{"compound": "FeCo₂PtN", "space_group": "No. 123", "method": "r²SCAN", "density of states within about 0.2 eV of the Fermi level [states/eV per atom]": 0.534, "spin polarisation near the Fermi level [%]": -68.78, "largest spin moment on one atom [μB]": 2.940}
{"compound": "Mo₃Ru₃Ga₂", "space_group": "No. 160", "system": "biaxially strained by +2% in the (0001) plane", "method": "mBEEF", "density of states within about 0.2 eV of the Fermi level [states/eV per atom]": 0.295}
{"compound": "NiAs-type vanadium monosulfide", "system": "P = 10 GPa", "method": "AM05", "density of states within about 0.2 eV of the Fermi level [states/eV per atom]": 0.642, "mean Fermi velocity [10⁵ m/s]": 4.138}
{"compound": "MnFe₂PtNi₄", "space_group": "No. 123", "method": "mBEEF", "density of states within about 0.2 eV of the Fermi level [states/eV per atom]": 0.719, "spin polarisation near the Fermi level [%]": -53.08, "largest spin moment on one atom [μB]": 3.494}
{"compound": "Co₆Al", "space_group": "No. 148", "method": "MS0", "density of states within about 0.2 eV of the Fermi level [states/eV per atom]": 0.776, "spin polarisation near the Fermi level [%]": -59.16, "largest spin moment on one atom [μB]": 1.822}
{"compound": "B₂Al₂NP₃", "space_group": "No. 156", "system": "uniaxial strain ε = +1% along [112̄0]", "method": "r2SCAN+D3(BJ)", "density of states within about 0.2 eV of the Fermi level [states/eV per atom]": 0.035}
{"compound": "TiMoCo6", "space_group": "P-6m2", "system": "at 16 GPa", "method": "PBEsol", "density of states within about 0.2 eV of the Fermi level [states/eV per atom]": 0.854}
{"compound": "MoNiCuAl", "space_group": "No. 99", "system": "biaxially strained by -1% in the (100) plane", "method": "PBEsol", "density of states within about 0.2 eV of the Fermi level [states/eV per atom]": 0.503, "mean Fermi velocity [10⁵ m/s]": 4.719, "energy relative to the unstrained cell [meV/atom]": 2.325, "mean in-plane stress, positive in tension [GPa]": -2.756}
{"compound": "CdMnSi", "space_group": "P4/nmm", "method": "PBEsol", "remark": "not the ground state", "density of states within about 0.2 eV of the Fermi level [states/eV per atom]": 0.560, "spin polarisation near the Fermi level [%]": -19.39, "shear modulus (Hill average) [GPa]": 46.54, "Young's modulus (Hill average) [GPa]": 123.5, "elastic constant C11 [GPa]": 179.1, "elastic constant C12 [GPa]": 103.5}
{"compound": "Pd₅SnTe₂", "space_group": "No. 139", "method": "LDA (VWN)", "density of states within about 0.2 eV of the Fermi level [states/eV per atom]": 0.361}
{"compound": "Sc₂Y₂GaP₅", "space_group": "No. 166", "method": "LDA", "density of states within about 0.2 eV of the Fermi level [states/eV per atom]": 0.179}
{"compound": "CaLaPd₂As₂", "space_group": "No. 164", "system": "biaxially strained by -0.75% in the (0001) plane", "method": "PBEsol", "density of states within about 0.2 eV of the Fermi level [states/eV per atom]": 0.277, "energy relative to the unstrained cell [meV/atom]": 1.882, "mean in-plane stress, positive in tension [GPa]": -1.928}
{"compound": "Pt₈Cu", "space_group": "No. 139", "system": "in the Rh₈Cu lattice", "method": "r2SCAN+rVV10", "density of states within about 0.2 eV of the Fermi level [states/eV per atom]": 0.955}
{"compound": "V₄AlSn", "space_group": "No. 97", "method": "LDA", "density of states within about 0.2 eV of the Fermi level [states/eV per atom]": 0.994}
{"compound": "KBiRu₂O₆", "space_group": "No. 123", "method": "PBEsol", "density of states within about 0.2 eV of the Fermi level [states/eV per atom]": 0.528, "shear modulus (Hill average) [GPa]": 80.21, "Young's modulus (Hill average) [GPa]": 211.9, "elastic constant C11 [GPa]": 303.9, "elastic constant C12 [GPa]": 107.6, "elastic constant C13 [GPa]": 146.4}
{"compound": "InBi", "space_group": "P4/mmm", "method": "LDA", "density of states within about 0.2 eV of the Fermi level [states/eV per atom]": 0.590}
{"compound": "Hf₄Ru₃Zn", "space_group": "No. 123", "system": "in the Hf₄Fe₃Zn lattice", "method": "HSE06", "density of states within about 0.2 eV of the Fermi level [states/eV per atom]": 0.153}
{"compound": "MnCo₃", "space_group": "No. 194", "system": "biaxially strained by +1% in the (0001) plane", "method": "r2SCAN-L", "density of states within about 0.2 eV of the Fermi level [states/eV per atom]": 1.246, "spin polarisation near the Fermi level [%]": 62.28, "largest spin moment on one atom [μB]": 1.824, "observed": "unstrained Co0.75Mn0.25 (alloy, Fm-3m): ordered moment = 0.6 μB (for Co, average moment)"}
{"compound": "Sc₃Pt₂Ga", "space_group": "No. 71", "system": "biaxially strained by -1% in the (010) plane", "method": "r²SCAN", "density of states within about 0.2 eV of the Fermi level [states/eV per atom]": 0.502, "energy relative to the unstrained cell [meV/atom]": 2.140, "mean in-plane stress, positive in tension [GPa]": -1.539}
{"compound": "NbAu", "space_group": "No. 123", "method": "LDA", "density of states within about 0.2 eV of the Fermi level [states/eV per atom]": 0.864, "mean Fermi velocity [10⁵ m/s]": 5.246}
{"compound": "BaRhSO6", "space_group": "P312", "method": "r²SCAN", "density of states within about 0.2 eV of the Fermi level [states/eV per atom]": 0.391, "spin polarisation near the Fermi level [%]": -96.19, "largest spin moment on one atom [μB]": 0.509}
{"compound": "LaRhSi₂", "space_group": "No. 63", "method": "r²SCAN", "density of states within about 0.2 eV of the Fermi level [states/eV per atom]": 0.508}
{"compound": "Ni3CuAl2", "space_group": "P3m1", "system": "+1.2% biaxial strain in the (11-20) plane", "method": "PBEsol", "density of states within about 0.2 eV of the Fermi level [states/eV per atom]": 0.736, "energy relative to the unstrained cell [meV/atom]": 3.059, "mean in-plane stress, positive in tension [GPa]": 3.438}
{"compound": "Nb₂PbC", "space_group": "No. 194", "system": "in the Nb₂GaC lattice", "method": "r²SCAN", "density of states within about 0.2 eV of the Fermi level [states/eV per atom]": 0.387}
{"compound": "Sc3AlO", "space_group": "Pm-3m", "system": "+1.5% biaxial strain in the (111) plane", "method": "r2SCAN-L", "density of states within about 0.2 eV of the Fermi level [states/eV per atom]": 0.715, "energy relative to the unstrained cell [meV/atom]": 4.429, "mean in-plane stress, positive in tension [GPa]": 3.286}
{"compound": "BaMg2Au2", "space_group": "I4/mmm", "system": "+1.5% uniaxial strain along [001]", "method": "PBEsol", "density of states within about 0.2 eV of the Fermi level [states/eV per atom]": 0.477, "energy relative to the unstrained cell [meV/atom]": 0.664, "uniaxial stress, positive in tension [GPa]": 0.679}
{"compound": "ordered W₀.₅Mo₀.₅Ge₀.₅Si₁.₅", "space_group": "No. 99", "method": "LAK", "density of states within about 0.2 eV of the Fermi level [states/eV per atom]": 0.069}
{"compound": "CoPt₅Zn₄", "space_group": "No. 123", "system": "biaxially strained by -0.5% in the (001) plane", "method": "HSE06", "density of states within about 0.2 eV of the Fermi level [states/eV per atom]": 0.221, "spin polarisation near the Fermi level [%]": -5.49, "largest spin moment on one atom [μB]": 2.457}
{"compound": "WTlCl₆", "space_group": "No. 216", "method": "vdW-DF3-opt1", "density of states within about 0.2 eV of the Fermi level [states/eV per atom]": 0.937}
{"compound": "AsAlNSb", "space_group": "No. 156", "method": "LDA", "density of states within about 0.2 eV of the Fermi level [states/eV per atom]": 0.289}
{"compound": "Ti₅Ru₃", "space_group": "No. 123", "method": "rev-vdW-DF2", "density of states within about 0.2 eV of the Fermi level [states/eV per atom]": 0.708}
{"compound": "Sr₂PtAl", "space_group": "No. 160", "system": "biaxially strained by -1.2% in the (0001) plane", "method": "LDA", "density of states within about 0.2 eV of the Fermi level [states/eV per atom]": 0.774, "mean Fermi velocity [10⁵ m/s]": 4.226}